{"formula": "copper monosulfide", "sg": "P42/mmc, #131", "case": "+1.5% strain applied along the [110] axis", "measured": "unstrained CuS (covellite, P63/mmc): density 4.7 g/cm³", "xc": "r2SCAN", "cell length a [Å]": 3.444, "unit-cell parameter c [Å]": 6.017, "density ρ [g/cm3]": 4.451, "avg. NN distance r_NN [Å]": 2.286, "shortest S–neighbor distance in the first coordination shell [Å]": 2.286, "first-shell S bond distance (max.) [Å]": 2.286}
{"formula": "W4SeTe7", "sg": "Pm, #6", "case": "-1.5% (001) biaxial strain", "xc": "PBE+D3(BJ)", "cell length a [Å]": 6.105, "cell length b [Å]": 3.409, "unit-cell parameter c [Å]": 13.80, "density ρ [g/cm3]": 9.875, "avg. NN distance r_NN [Å]": 2.711, "shortest Se–neighbor distance in the first coordination shell [Å]": 2.626}
{"formula": "silver niobium oxide", "sg": "Cmcm, #63", "case": "+1% strain applied along the [001] axis", "measured": "unstrained AgNbO3 (phase not stated): density 6.8 g/cm³ (theoretical (X-ray) density)", "xc": "PBEsol", "cell length a [Å]": 7.729, "cell length b [Å]": 7.798, "unit-cell parameter c [Å]": 7.923, "density ρ [g/cm3]": 6.920, "avg. NN distance r_NN [Å]": 2.080, "shortest Ag–neighbor distance in the first coordination shell [Å]": 2.357}
{"formula": "SnSiC2", "sg": "P3m1, #156", "xc": "PBE", "cell length a [Å]": 3.350, "unit-cell parameter c [Å]": 16.53, "density ρ [g/cm3]": 5.298, "avg. NN distance r_NN [Å]": 1.993, "shortest Si–neighbor distance in the first coordination shell [Å]": 1.865, "first-shell Si bond distance (max.) [Å]": 2.024}
{"formula": "BaFe2HfO6", "sg": "R3, #146", "xc": "PBEsol", "cell length a [Å]": 5.416, "unit-cell parameter c [Å]": 14.26, "density ρ [g/cm3]": 7.200, "avg. NN distance r_NN [Å]": 2.021, "shortest Ba–neighbor distance in the first coordination shell [Å]": 2.585, "first-shell Ba bond distance (max.) [Å]": 2.886}
{"formula": "TaNbP2", "sg": "Imm2, #44", "case": "-2% (001) biaxial strain", "xc": "PBE", "cell length a [Å]": 3.265, "cell length b [Å]": 3.280, "unit-cell parameter c [Å]": 11.66, "density ρ [g/cm3]": 8.929, "avg. NN distance r_NN [Å]": 2.516, "shortest Ta–neighbor distance in the first coordination shell [Å]": 2.518}
{"formula": "GaAlN2", "sg": "Cm, #8", "xc": "PBE", "cell length a [Å]": 16.48, "cell length b [Å]": 3.172, "unit-cell parameter c [Å]": 5.139, "density ρ [g/cm3]": 4.624, "avg. NN distance r_NN [Å]": 1.917, "interaxial angle β in the conventional cell [°]": 90.01}
{"formula": "Fe4PtNi3", "sg": "C2/m, #12", "case": "+1.5% (001) biaxial strain", "xc": "PBE", "cell length a [Å]": 8.287, "cell length b [Å]": 3.679, "unit-cell parameter c [Å]": 7.128, "density ρ [g/cm3]": 10.14, "avg. NN distance r_NN [Å]": 2.498, "shortest Fe–neighbor distance in the first coordination shell [Å]": 2.469}
{"formula": "VTaO4", "sg": "I-4m2, #119", "case": "-1% (110) biaxial strain", "xc": "PBEsol", "cell length a [Å]": 3.875, "unit-cell parameter c [Å]": 9.560, "density ρ [g/cm3]": 6.848, "avg. NN distance r_NN [Å]": 1.972, "shortest V–neighbor distance in the first coordination shell [Å]": 1.977, "first-shell V bond distance (max.) [Å]": 2.048}
{"formula": "Mo2SeTe3", "sg": "P3m1, #156", "case": "-0.5% (0001) biaxial strain", "xc": "rev-vdW-DF2", "cell length a [Å]": 3.461, "unit-cell parameter c [Å]": 13.93, "density ρ [g/cm3]": 7.510, "avg. NN distance r_NN [Å]": 2.665, "shortest Te–neighbor distance in the first coordination shell [Å]": 2.715, "first-shell Te bond distance (max.) [Å]": 2.727}
{"formula": "V3Fe2Cd6Al2", "sg": "I-43m", "xc": "PBE", "cell length a [Å]": 9.709}
{"formula": "TiMo2NbO8", "sg": "Cmmm, #65", "case": "under 4 GPa", "xc": "PBE", "cell length a [Å]": 6.866, "cell length b [Å]": 6.723, "unit-cell parameter c [Å]": 5.784, "density ρ [g/cm3]": 5.730, "avg. NN distance r_NN [Å]": 1.982, "⟨d_NN⟩ (Mo site, 6-fold coordination) [Å]": 2.032}
{"formula": "ScSr2VO6", "sg": "P4/mmm, #123", "case": "under 2 GPa", "xc": "PBE", "cell length a [Å]": 3.996, "unit-cell parameter c [Å]": 7.880, "density ρ [g/cm3]": 4.846, "avg. NN distance r_NN [Å]": 2.090, "shortest Sr–neighbor distance in the first coordination shell [Å]": 2.764, "first-shell Sr bond distance (max.) [Å]": 2.848}
{"formula": "TaWC2", "sg": "R-3m, #166", "xc": "PBE", "cell length a [Å]": 3.135, "unit-cell parameter c [Å]": 15.31, "density ρ [g/cm3]": 14.87, "avg. NN distance r_NN [Å]": 2.209, "shortest W–neighbor distance in the first coordination shell [Å]": 2.204, "first-shell W bond distance (max.) [Å]": 2.204}
{"formula": "PbAl2ZrO6", "sg": "I-42m", "case": "at 5 GPa", "xc": "PBEsol", "cell length a [Å]": 5.167, "unit-cell parameter c [Å]": 7.545, "density ρ [g/cm3]": 7.393, "avg. NN distance r_NN [Å]": 1.981, "⟨d_NN⟩ (Pb site, 20-fold coordination) [Å]": 2.867}
{"formula": "FeSi-type ruthenium monosilicide", "case": "-3% strain applied along the [111] axis", "measured": "unstrained RuSi (cubic, T^4, P213): a = 4.7 Å, density 8.3 g/cm³", "xc": "PBE", "cell length a [Å]": 4.710, "density ρ [g/cm3]": 8.216, "avg. NN distance r_NN [Å]": 2.385, "shortest Ru–neighbor distance in the first coordination shell [Å]": 2.348, "first-shell Ru bond distance (max.) [Å]": 2.910, "mean transverse strain ε_trans [%]": 0.722}
{"formula": "InGa3P4", "sg": "R3m, #160", "case": "-1.5% (0001) biaxial strain", "xc": "PBEsol", "cell length a [Å]": 3.860, "unit-cell parameter c [Å]": 38.84, "density ρ [g/cm3]": 4.452, "avg. NN distance r_NN [Å]": 2.363, "shortest Ga–neighbor distance in the first coordination shell [Å]": 2.338, "first-shell Ga bond distance (max.) [Å]": 2.361}
{"formula": "AlBN2", "sg": "P3m1, #156", "case": "-1.5% (0001) biaxial strain", "xc": "r2SCAN", "cell length a [Å]": 2.799, "unit-cell parameter c [Å]": 18.75, "density ρ [g/cm3]": 3.438, "avg. NN distance r_NN [Å]": 1.657, "shortest N–neighbor distance in the first coordination shell [Å]": 1.518, "first-shell N bond distance (max.) [Å]": 1.886}
{"formula": "Co3Sn3Si", "sg": "Cm, #8", "case": "+2% (001) biaxial strain", "xc": "r2SCAN", "cell length a [Å]": 12.42, "cell length b [Å]": 3.874, "unit-cell parameter c [Å]": 5.242, "density ρ [g/cm3]": 7.904, "avg. NN distance r_NN [Å]": 2.418, "shortest Co–neighbor distance in the first coordination shell [Å]": 2.267}
{"formula": "TaNbS3Se", "sg": "P3m1, #156", "case": "-0.8% (0001) biaxial strain", "xc": "PBE+D3(BJ)", "cell length a [Å]": 3.305, "unit-cell parameter c [Å]": 12.13, "density ρ [g/cm3]": 6.495, "avg. NN distance r_NN [Å]": 2.481, "shortest Ta–neighbor distance in the first coordination shell [Å]": 2.450, "first-shell Ta bond distance (max.) [Å]": 2.591}
{"formula": "GeSi3C3Sn", "sg": "Pmm2, #25", "xc": "PBE", "cell length a [Å]": 3.138, "cell length b [Å]": 7.380, "unit-cell parameter c [Å]": 4.774, "density ρ [g/cm3]": 4.681, "avg. NN distance r_NN [Å]": 2.028, "shortest Si–neighbor distance in the first coordination shell [Å]": 1.898}
{"formula": "HfWTi3C5", "sg": "R3m, #160", "xc": "PBEsol", "cell length a [Å]": 3.087, "unit-cell parameter c [Å]": 37.86, "density ρ [g/cm3]": 9.026, "avg. NN distance r_NN [Å]": 2.171, "shortest C–neighbor distance in the first coordination shell [Å]": 2.158, "first-shell C bond distance (max.) [Å]": 2.272}
{"formula": "FePt2Ni", "sg": "P4/mmm, #123", "measured": "a = 3.871, c = 3.635 Å (ferronickelplatinum), density 15.39 g/cm³ (ferronickelplatinum)", "xc": "PBEsol", "cell length a [Å]": 3.810, "unit-cell parameter c [Å]": 3.629, "density ρ [g/cm3]": 15.90, "avg. NN distance r_NN [Å]": 2.631, "shortest Ni–neighbor distance in the first coordination shell [Å]": 2.631, "first-shell Ni bond distance (max.) [Å]": 2.694}
{"formula": "HfMo2N3", "sg": "C2/m, #12", "xc": "PBEsol", "cell length a [Å]": 12.49, "cell length b [Å]": 2.919, "unit-cell parameter c [Å]": 7.563, "density ρ [g/cm3]": 10.99, "avg. NN distance r_NN [Å]": 2.173, "interaxial angle β in the conventional cell [°]": 115.3}
{"formula": "γ′-Fe4C", "sg": "Pm-3m, #221", "case": "+3% strain applied along the [111] axis", "xc": "PBE", "cell length a [Å]": 3.789, "density ρ [g/cm3]": 7.191, "avg. NN distance r_NN [Å]": 2.044, "shortest C–neighbor distance in the first coordination shell [Å]": 1.895, "first-shell C bond distance (max.) [Å]": 1.895, "mean transverse strain ε_trans [%]": -1.189}
{"formula": "InAl2P3", "sg": "P3m1, #156", "case": "-1% strain applied along the [1-100] axis", "xc": "PBE", "cell length a [Å]": 3.969, "unit-cell parameter c [Å]": 9.824, "density ρ [g/cm3]": 3.221, "avg. NN distance r_NN [Å]": 2.404, "shortest Al–neighbor distance in the first coordination shell [Å]": 2.366, "first-shell Al bond distance (max.) [Å]": 2.422}
{"formula": "Ga3NP2", "sg": "P3m1, #156", "xc": "PBEsol", "cell length a [Å]": 3.638, "unit-cell parameter c [Å]": 8.947, "density ρ [g/cm3]": 4.617, "avg. NN distance r_NN [Å]": 2.153}
{"formula": "Bi2CoAlO6", "sg": "Pmm2, #25", "xc": "rev-vdW-DF2", "remark": "not the ground state", "cell length a [Å]": 3.682, "cell length b [Å]": 7.380, "unit-cell parameter c [Å]": 4.687, "density ρ [g/cm3]": 7.821, "avg. NN distance r_NN [Å]": 1.931}
{"formula": "Li2AgSn", "sg": "Fm-3m, #225", "measured": "a = 6.565 Å (diffraction)", "xc": "PBEsol", "cell length a [Å]": 6.429, "density ρ [g/cm3]": 6.011, "avg. NN distance r_NN [Å]": 2.784}
{"formula": "α-tellurium dioxide", "sg": "P41212, #92", "measured": "a = 4.79 Å (α (paratellurite), single crystal), density 6 g/cm³ (α (paratellurite), single crystal)", "xc": "PBE", "cell length a [Å]": 4.976, "unit-cell parameter c [Å]": 7.629, "density ρ [g/cm3]": 5.612}
{"formula": "Ge2SiN4", "sg": "Cc, #9", "case": "-2% strain applied along the [010] axis", "xc": "r2SCAN", "cell length a [Å]": 6.799, "cell length b [Å]": 9.258, "unit-cell parameter c [Å]": 5.796, "density ρ [g/cm3]": 5.145, "avg. NN distance r_NN [Å]": 1.773, "shortest N–neighbor distance in the first coordination shell [Å]": 1.730}
{"formula": "RbKDy2S4", "sg": "C2/m, #12", "xc": "PBE", "cell length a [Å]": 15.24, "cell length b [Å]": 4.077, "unit-cell parameter c [Å]": 7.063, "density ρ [g/cm3]": 4.427, "avg. NN distance r_NN [Å]": 2.895, "interaxial angle β in the conventional cell [°]": 98.83}